HSE06 hybrid DFT predicts that ZnGa2Po4 (I-42m, no. 121) has a calculated Eg of 0.3 eV.
HSE06 hybrid DFT gives a (001) surface slab of TiMoAl4 (~12 Å thick ({001} of the parent tetragonal lattice), outermost Ti replaced by Ni) a calculated Eg of 0.0 eV.
PBEsol+D3(BJ) gives a (1 0 0)-oriented surface of SrCa2Zn2 (Cmmm, no. 65) (thickness t = 8.8 Å) a calculated Eg of 0.0 eV.
r2SCAN+SOC gives the (100) surface of La4Ag3Sn (I4/mmm) (5.4 Å film) a calculated Eg of 0.0 eV.
r2SCAN meta-GGA gives a (0 1 0)-oriented surface of Y2Rh2Zn (Immm, no. 71) (thickness t = 11.6 Å) a calculated Eg of 0.0 eV.
r2SCAN meta-GGA gives a (10-10)-oriented surface of BaPd2Ge (R-3m, no. 166) (thickness t = 12.6 Å) a calculated Eg of 0.0 eV.
B3PW91 gives Sr6ZrO8 (Fm-3m, no. 225) a calculated Eg of 5.6 eV.
rVV10 gives an isolated sheet of VSnPtSe6 (Cm, no. 8) (N = 2 layers) a calculated Eg of 0.0 eV.
HSEsol gives the (110) surface of WCu4Al3 (P4/mmm) (5.8 Å film) a calculated Eg of 0.0 eV.
HSE06 hybrid DFT predicts that a (1 1 0)-oriented surface of AuCu4 (I4/m, no. 87) (thickness t = 8.3 Å) has a calculated Eg of 0.0 eV.
r2SCAN meta-GGA gives a (1 0 0)-oriented surface of Hf4VN4 (I4/m, no. 87) (thickness t = 10.3 Å) a calculated Eg of 0.0 eV.
HSE12s predicts that an isolated sheet of PtSe2 (R-3m, no. 166) (layer count 1) has a calculated Eg of 1.9 eV. In the lab, PtSe2 (1T monolayer, P-3m1) shows a band gap of 2.0 eV (monolayer, film, 77 K, scanning tunnelling spectroscopy).
HSE12 gives WMo2STe5 (Cm) a calculated Eg of 1.4 eV.
MGGAC gives Sc5PtAu4 (P4/mmm) a calculated Eg of 0.0 eV.
DFT (PBEsol) predicts that BaIrAl2In2 (Pmc2_1, no. 26) has a calculated Eg of 0.0 eV.
PBEsol+DMFT predicts that Ti2NbIn (Fm-3m, no. 225) has a calculated Eg of 0.0 eV.
r2SCAN+D3(BJ)-ATM+SOC predicts that the (0001) surface of D024 TiPt3 (P63/mmc) (15.7 Å film) has a calculated Eg of 0.0 eV.
HSE06 hybrid DFT predicts that Zr3Au (P4/mmm, no. 123) has a calculated Eg of 0.0 eV. When Zr3Au (Pm-3n) is measured, the band gap is 0 eV (a metal, no gap).
DFT (PBEsol) predicts that a (1 0 0)-oriented surface of YB (Cmcm, no. 63) (thickness t = 5.3 Å) has a calculated Eg of 0.0 eV.
vdW-DF3-opt2 predicts that YSc2In2N5 (I4/mmm, no. 139) has a calculated Eg of 0.5 eV.
WC predicts that GaAl3As2Sb2 (Cm) has a calculated Eg of 0.4 eV.
DFT (PBEsol) predicts that Ni3Sn (Pmmn, no. 59) has a calculated Eg of 0.0 eV. As measured, Ni3Sn (P63/mmc) has a band gap of 0 eV (a metal, no gap).
HSE06 hybrid DFT gives a (0 1 0)-oriented surface of MgCd2Hg2Te5 (Imm2, no. 44) (thickness t = 9.2 Å) a calculated Eg of 1.8 eV.
HISS predicts that YGe3 (Cmcm, no. 63) has a calculated Eg of 0.0 eV.
HSE06 hybrid DFT gives a (1 0 0)-oriented surface of CsPb2F5 (I4/mmm, no. 139) (thickness t = 9.4 Å) (remark: doubtful: the cells may differ in a second way, such as a distortion that only some of them made, so their differences needn't come from the stated change) a calculated Eg of 5.5 eV.
HSE06 hybrid DFT predicts that Co5Cu2 (C2/m) has a calculated Eg of 0.0 eV.
HSE06 hybrid DFT gives a (001) surface slab of NbV2Ga2 (~10 Å thick ({110} of the parent tetragonal lattice), outermost V replaced by Ta) a calculated Eg of 0.0 eV.
HSE06 hybrid DFT gives a (001) surface slab of MgRuO4 (~8 Å thick ({101} of the parent tetragonal lattice), outermost O replaced by Se) (remark: doubtful) a calculated Eg of 0.8 eV.
MGGAC gives Sc2GeO5 (I4_1/amd, no. 141) a calculated Eg of 3.6 eV.
vdW-DF3-opt2 predicts that a (0 1 0)-oriented surface of Sr2AgAl (P2_1/m, no. 11) (thickness t = 7.0 Å) has a calculated Eg of 0.0 eV.
DFT (PBEsol) predicts that the (110) surface of MnAl4 (I4/m) (13.2 Å film) has a calculated Eg of 0.0 eV.
DFT (PBEsol) predicts that a (1 1 0)-oriented surface of Ti5Ru4Al (P4/mmm, no. 123) (thickness t = 4.3 Å) has a calculated Eg of 0.0 eV.